Computed values

* tetragonal CS2 (P4_2/mnm): HSE06+D3 lattice constant a 5.442 Å, lattice constant c 6.280 Å, density 1.359 g/cm³, mean distance to the nearest neighbour 1.541 Å, shortest distance from C to its first shell of neighbours 1.541 Å, longest distance from C to its first shell of neighbours 1.541 Å [lab value: CS2 (phase not stated): density = 1.5539 g/cm³ (157.5 K)]
* orthorhombic Hf3B4 (Immm): DFT (r2SCAN) lattice constant a 3.179 Å, lattice constant b 3.495 Å, lattice constant c 14.61 Å, density 11.84 g/cm³, mean distance to the nearest neighbour 2.125 Å, shortest distance from Hf to its first shell of neighbours 2.481 Å
* trigonal Ir2Cu3Al3 (P3m1), +1% biaxial strain in the (0001) plane: DFT (r2SCAN) lattice constant a 4.205 Å, lattice constant c 7.588 Å, density 9.376 g/cm³, mean distance to the nearest neighbour 2.472 Å, shortest distance from Ir to its first shell of neighbours 2.428 Å, longest distance from Ir to its first shell of neighbours 2.775 Å
* Na2AgTlF6 (R3), at 5 GPa: hybrid DFT (HSE06) lattice constant a 5.771 Å, lattice constant c 14.49 Å, density 5.628 g/cm³, mean distance to the nearest neighbour 2.176 Å, shortest distance from Tl to its first shell of neighbours 2.128 Å, longest distance from Tl to its first shell of neighbours 2.190 Å
* ZrAl3-type Pd3In (I4/mmm), +1% uniaxial strain along [001]: DFT (r2SCAN) lattice constant a 4.071 Å, lattice constant c 15.52 Å, density 11.21 g/cm³, mean distance to the nearest neighbour 2.804 Å, shortest distance from In to its first shell of neighbours 2.810 Å, longest distance from In to its first shell of neighbours 2.879 Å
* hexagonal Ti3GeN2 (P6_3/mmc): DFT (r2SCAN) lattice constant a 3.004 Å, lattice constant c 17.88 Å, density 5.807 g/cm³, mean distance to the nearest neighbour 2.201 Å, shortest distance from Ge to its first shell of neighbours 2.697 Å, longest distance from Ge to its first shell of neighbours 3.004 Å
* rhombohedral InSnTe (R-3m): r²SCAN+D3(BJ) lattice constant a 4.455 Å, lattice constant c 37.70 Å, density 5.552 g/cm³, mean distance to the nearest neighbour 2.814 Å
* monoclinic ordered In0.25Ga0.5Al0.25Sb (C2): DFT (r2SCAN) lattice constant a 8.848 Å, lattice constant b 12.46 Å, lattice constant c 6.258 Å, density 5.229 g/cm³, mean distance to the nearest neighbour 2.681 Å
* hexagonal V4ZnAlC2 (P-6m2), +1% uniaxial strain along [1-100]: DFT (r2SCAN) lattice constant a 2.918 Å, lattice constant c 13.00 Å, density 5.578 g/cm³, mean distance to the nearest neighbour 2.182 Å, shortest distance from Al to its first shell of neighbours 2.737 Å, longest distance from Al to its first shell of neighbours 2.918 Å
* monoclinic PtPdGeSi (Pm): DFT (r2SCAN) lattice constant a 5.724 Å, lattice constant b 3.572 Å, lattice constant c 6.114 Å, density 10.69 g/cm³, mean distance to the nearest neighbour 2.461 Å, β of the conventional cell 90.02 °
* n-decane (C10H22), at 0.5 GPa: HSE06+D3 lattice constant a 3.999 Å, lattice constant b 4.481 Å, lattice constant c 13.28 Å, density 1.036 g/cm³, mean distance to the nearest neighbour 1.094 Å, shortest distance from H to its first shell of neighbours 1.090 Å [lab value: C10H22 (P-1): a = 4.174, b = 4.724, c = 13.507 Å (150 K, on the paper's own axes)]
* La3Pt3InGaSn (Pm), -4.5% biaxial strain in the (100) plane: DFT (r2SCAN) lattice constant a 7.787 Å, lattice constant b 4.000 Å, lattice constant c 7.252 Å, density 10.80 g/cm³, mean distance to the nearest neighbour 2.805 Å, shortest distance from In to its first shell of neighbours 2.819 Å